{"compound": "ThCr2Si2-type Co2LaSi2", "space_group": "I4/mmm", "method": "DFT (r2SCAN)", "volume [Å³ per atom]": 16.2, "lab value": "volume = 16.27 Å³/atom (diffraction)"}
{"compound": "LiCeTiO4", "space_group": "P4/nmm", "method": "DFT (r2SCAN)", "formation energy [eV per atom]": -3.29}
{"compound": "InGeSe(0001) surface", "space_group": "R-3m", "method": "DFT (r2SCAN)", "surface energy [J/m²]": 0.03}
{"compound": "KScMo2O8 (potassium scandium molybdate)", "space_group": "P-3m1", "method": "hybrid DFT (HSE06)", "computed least direct gap [eV]": 5.19, "computed band gap with spin-orbit coupling [eV]": 5.17}
{"compound": "CdHgO2", "space_group": "C2/m", "method": "r²SCAN+rVV10", "volume [Å³ per atom]": 15.1, "lab value": "volume = 15.04 Å³/atom (diffraction)"}
{"compound": "zircon-type thorium germanate", "method": "AMSET without the carriers' screening of phonons (r²SCAN's bands fitted to HSE06's, with spin-orbit coupling)", "mobility of electrons at 900 K by AMSET [cm²/(V s)]": 6, "peak power factor with electrons at 900 K by AMSET [μW/(cm K²)]": 2.0, "Seebeck coefficient with 10¹⁹ electrons per cm³ at 900 K by AMSET [μV/K]": -333, "peak figure of merit with electrons at 900 K for an assumed lattice": 0.15, "mobility of electrons at 900 K by AMSET along the second-best axis [cm²/(V s)]": 5, "rate at which polar phonons scatter electrons in the pure crystal at 900 K [per ps]": 573.7}
{"compound": "CaZnTeSe", "space_group": "R3m", "method": "a fit to the RPA's screening (on r²SCAN's bands)", "inverse range of the screening [Å⁻¹]": 1.13}
{"compound": "Pb4Zr3TeO13", "space_group": "R3m", "system": "(20-25) surface", "method": "r²SCAN+rVV10", "surface energy [J/m²]": 1.18}
{"compound": "BeZn3Te4", "space_group": "P-43m", "method": "DD-r²SCANH with spin-orbit coupling", "excess of the least direct gap over the band gap by DD-r2SCANH [eV]": 0.02}
{"compound": "CaAl2O4 (monocalcium aluminate)", "space_group": "P63", "method": "DFT (r2SCAN)", "bulk modulus [GPa]": 85}
{"compound": "Al3Ni2La5", "space_group": "Cmcm", "method": "phonons alone in r²SCAN, at 300 K", "mean free path of electrons at 300 K in r2SCAN [nm]": 1.4}
{"compound": "Mg2SnO4 (magnesium orthostannate)", "space_group": "P-3m1", "method": "DFT (r2SCAN)", "volume [Å³ per atom]": 12.0}
{"compound": "Y4N3", "space_group": "R-3m", "method": "DFT (r2SCAN)", "resistivity at 300 K of a square wire 8 nm wide in r2SCAN, with any correction for spin-orbit coupling [μΩ cm]": 42.5, "Drude lifetime of the electrons at 300 K in r2SCAN, with any correction for spin-orbit coupling [fs]": 20.4, "phonon-limited resistivity at 77 K by Ziman's formula [μΩ cm]": 2.26, "plasma energy in r2SCAN, with any correction for spin-orbit coupling [eV]": 2.84, "rise of the phonon-limited resistivity with temperature at 300 K in r2SCAN, with any correction for spin-orbit coupling [% per K]": 0.437, "ratio of the highest to the lowest resistivity by direction in r2SCAN, with any correction for spin-orbit coupling": 6.02}
{"compound": "VInCuO5", "space_group": "P21/c", "method": "r²SCAN+U", "density [g/cm³]": 5.17, "energy above competing phases [meV/atom]": 1}
{"compound": "Ni4Fe5", "space_group": "I4/mmm", "method": "DFT (r2SCAN)", "width of the hyperbolic range of photon energy [eV]": 0.00, "chroma C*": 3, "lightness L*": 84, "redness a*": 0.00, "yellowness b*": 3, "least plasma energy over polarisations [eV]": 6.16}
{"compound": "Au (gold)", "space_group": "Im-3m", "method": "DFT (r2SCAN)", "formation energy [eV per atom]": 0.02}
{"compound": "NiO (nickel(II) oxide)", "space_group": "Fm-3m", "method": "r²SCAN with the gap of HSE06, with independent particles", "film's extinction coefficient k at 365 nm": 0.00, "film's refractive index n at 365 nm": 2.52}
{"compound": "Zr3SiO8", "space_group": "P-43m", "method": "hybrid DFT (HSE06)", "computed least direct gap [eV]": 5.63, "computed band gap with spin-orbit coupling [eV]": 5.59}
{"compound": "IrMnCl6", "space_group": "Fm-3m", "method": "time-dependent r²SCAN", "main peak of electron energy loss by TDDFT [eV]": 21.9}
{"compound": "Y4Pd2InGe4", "space_group": "C2/m", "system": "(201) surface", "method": "DFT (r2SCAN)", "surface energy [J/m²]": 1.26}
{"compound": "Sb8Se3", "space_group": "R-3m", "method": "r²SCAN+D4", "shear modulus [GPa]": 23, "Young's modulus [GPa]": 56}
{"compound": "AlBe2CuTe4", "space_group": "I-42m", "method": "strained cells' stresses (r²SCAN+rVV10)", "longitudinal modulus, as AMSET was given it [GPa]": 105}
{"compound": "Nb6Mg4O19", "space_group": "I23", "method": "G₀W₀@r²SCAN", "computed least direct gap by G0W0, before the exciton [eV]": 3.99}
{"compound": "HgBaS2", "space_group": "Pmc21", "method": "r²SCAN+rVV10", "volume [Å³ per atom]": 27.8, "lab value": "volume = 27.86 Å³/atom (296 K, diffraction)"}